Computed values

According to r2SCAN, ScPt$_{4}$Zn$_{3}$ in I4/mmm has a volume of 15 Å^3/atom. According to r²SCAN+rVV10, Cs$_{2}$BeHfS$_{4}$ in Fddd has a volume of 31 Å^3/atom. According to r2SCAN, FeCo2 in P-1 has a volume of 11 Å^3/atom. At the r2SCAN level, RuPtZnAl in F-43m shows a volume of 14 Å^3/atom. According to r2SCAN, Rb3K(SeO3)2 in P-3m1 has a volume of 21 Å^3/atom. At the r2SCAN level, Na$_{2}$CeTiSe$_{4}$ in P2/m shows a volume of 25 Å^3/atom. According to r2SCAN, Rh5Sn in C2/m has a volume of 15 Å^3/atom. At the r2SCAN level, Ca$_{2}$Pt$_{3}$AuZn$_{4}$ in P$\bar{4}$m2 shows a volume of 19 Å^3/atom. At the r²SCAN+rVV10 level, SbCl3F2 in I4 shows a volume of 24 Å^3/atom. Measurements on it find a volume of 24.89 Å³/atom (diffraction). At the r²SCAN+rVV10 level, NaCuMnTe$_{3}$ in P2$_{1}$/m shows a volume of 25 Å^3/atom. According to r2SCAN, WFe$_{2}$Rh$_{5}$ in I4/mmm has a volume of 14 Å^3/atom. According to r2SCAN, La$_{6}$RuPdPt$_{2}$ in R3 has a volume of 31 Å^3/atom.